First-principles data

Crystal	Space group	System	Functional	Remark	Result	experiment
ZnCdO4	P21/c	-	hybrid DFT (HSE06)	-	D_calc 6.058 g/cm³; mean NN distance 1.702 Å; lattice parameter a 5.089 Å; cell parameter along the b axis 5.102 Å; lattice parameter c 5.106 Å; lattice angle β of the conventional cell 90.52 deg	-
Zr₃VN₄	Pmm2	-	DFT (r2SCAN)	-	D_calc 7.040 g/cm³; mean NN distance 2.215 Å; lattice parameter a 3.094 Å; cell parameter along the b axis 5.432 Å; lattice parameter c 5.342 Å; average V-site bond length (6 nearest neighbors) 2.191 Å	-
K6B2Sb2AsP	P1	-	DFT (r2SCAN)	-	D_calc 2.489 g/cm³; mean NN distance 2.572 Å; lattice parameter a 6.816 Å; cell parameter along the b axis 6.824 Å; lattice parameter c 9.368 Å; average nearest-neighbor distance for phosphorus atoms 1.748 Å	-
RbMoF₆	R3̄	-	DFT (r2SCAN)	-	D_calc 3.841 g/cm³; mean NN distance 2.020 Å; lattice parameter a 7.631 Å; lattice parameter c 7.597 Å; average Mo-site bond length (6 nearest neighbors) 1.888 Å	a = 7.63 Å (powder X-ray diffraction)
Hg3Te2I2	I213	-	DFT (r2SCAN)	-	D_calc 7.080 g/cm³; mean NN distance 2.868 Å; lattice parameter a 10.14 Å; average I-site bond length (3 nearest neighbors) 3.252 Å	Hg3Te2I2 (monoclinic, C2/c): density = 7.508 g/cm³ (calculated from X-ray cell)
Cu₂SiS₃	Imm2	-	DFT (r2SCAN)	-	D_calc 3.990 g/cm³; mean NN distance 2.182 Å; lattice parameter a 3.634 Å; cell parameter along the b axis 10.92 Å; lattice parameter c 5.274 Å; average Si-site bond length (4 nearest neighbors) 2.180 Å	Cu2SiS3 (tetragonal): density = 3.89 g/cm³ (low-temperature modification, from X-ray cell)
WGeSi	I4mm	-	DFT (r2SCAN)	-	D_calc 11.08 g/cm³; mean NN distance 2.621 Å; lattice parameter a 3.267 Å; lattice parameter c 7.995 Å; average W-site bond length (12 nearest neighbors) 2.762 Å	-
Pt₂IrZn	Cmmm	-	DFT (r2SCAN)	-	D_calc 18.55 g/cm³; mean NN distance 2.728 Å; lattice parameter a 5.538 Å; cell parameter along the b axis 7.630 Å; lattice parameter c 2.745 Å; average Ir-site bond length (12 nearest neighbors) 2.737 Å	-
ScGe₂SbSe₄S	Cm	-	hybrid DFT (HSE06)	-	D_calc 4.793 g/cm³; mean NN distance 2.546 Å; lattice parameter a 12.68 Å; cell parameter along the b axis 5.547 Å; lattice parameter c 9.069 Å; lattice angle β of the conventional cell 134.2 deg	-
Pt₇Ni	Fm3̄m	ε_biax = -1% in the (001) plane	DFT (r2SCAN)	-	D_calc 20.05 g/cm³; mean NN distance 2.732 Å; minimum first-shell distance around Ni 2.732 Å; longest center-to-vertex distance in the Ni coordination polyhedron 2.763 Å; (001) out-of-plane strain 1.258 %	-
In3Ga2As5	R3m	-	DFT (r2SCAN)	-	D_calc 5.441 g/cm³; mean NN distance 2.529 Å; lattice parameter a 4.196 Å; lattice parameter c 51.55 Å; average As-site bond length (4 nearest neighbors) 2.574 Å	-
MnSe2	P63/mmc	-	r2SCAN+rVV10	not the ground state	D_calc 5.566 g/cm³; mean NN distance 2.514 Å; lattice parameter a 3.486 Å; lattice parameter c 12.07 Å; average Mn-site bond length (6 nearest neighbors) 2.514 Å	-